Calculated properties

The (010) surface of InGaAl2Sb4 (space group Cm) (8.8 Å film) was studied in LAK, where its theoretical band gap equals 0.99 eV. Experimentally, bulk ZrGeTe (tetragonal ZrSiS-type (PbFCl-type), P4/nmm) has a band gap of 0 eV (metallic, no gap). Within HSE06+D3(BJ), tetragonal ZrGeTe (100) (space group P4/nmm) (thickness t = 5.8 Å) (remark: doubtful: the step to a band edge, which was taken from another method's bands, may not hold here) is found to have a theoretical band gap of 0.00 eV. Ta2NbC3 (space group Immm) was studied in revPBE, where its theoretical band gap equals 0.00 eV. Within DFT (PBEsol), orthorhombic InGa₂P₃ (110) (space group Cmc2₁) (thickness t = 7.7 Å) is found to have a theoretical band gap of 1.76 eV. As measured, bulk GaAs (F-43m) has a band gap of 1.43 eV (bulk). zinc-blende gallium arsenide (110) (thickness t = 4.0 Å) was studied in HSE06@PBE, where its theoretical band gap equals 2.25 eV. Within SCAN, tetragonal K₂Na₂OICl (space group I4mm) is found to have a theoretical band gap of 1.78 eV. Within DFT (LDA), NiZnInSb (space group P3m1) is found to have a theoretical band gap of 0.00 eV. Within HSE06@PBE, MgCdSe2 (space group P3m1) is found to have a theoretical band gap of 2.11 eV. Experiment gives GeO2 (P3121) a band gap of 6.6 eV (hexagonal, quartz type). Within hybrid DFT (HSE06), α-quartz germanium dioxide (space group P3₁21) is found to have a theoretical band gap of 4.90 eV. Within DFT (PBEsol), tetragonal SrAgNiAs₂ (space group I4̄m2) is found to have a theoretical band gap of 0.00 eV. A (101̄0)-cut slab of Al₅GaN₆ (~9 Å slab cut parallel to the {11-20} planes of the hexagonal parent structure) was studied in HSE06@PBE, where its theoretical band gap equals 4.11 eV. triclinic SiGeS₂Se₂ (space group P1) was studied in PBE0@PBE, where its theoretical band gap equals 3.01 eV. As measured, bulk GeBi2Te4 (R-3m) has a band gap of 0.2 eV. Within rev-vdW-DF2, a 2D sheet of rhombohedral GeBi₂Te₄ (space group R3̄m) (layer number N = 1) is found to have a theoretical band gap of 1.02 eV. The (100) surface of GeSiO4 (space group P21) (4.4 Å film) was studied in HSE06@PBE, where its theoretical band gap equals 6.13 eV. Within PBE0, triclinic Hf₂SiGeO₈ (space group P1̄) is found to have a theoretical band gap of 5.12 eV. monoclinic Al₂TaNbO₈ (space group Cm) was studied in DFT (PBE), where its theoretical band gap equals 3.57 eV.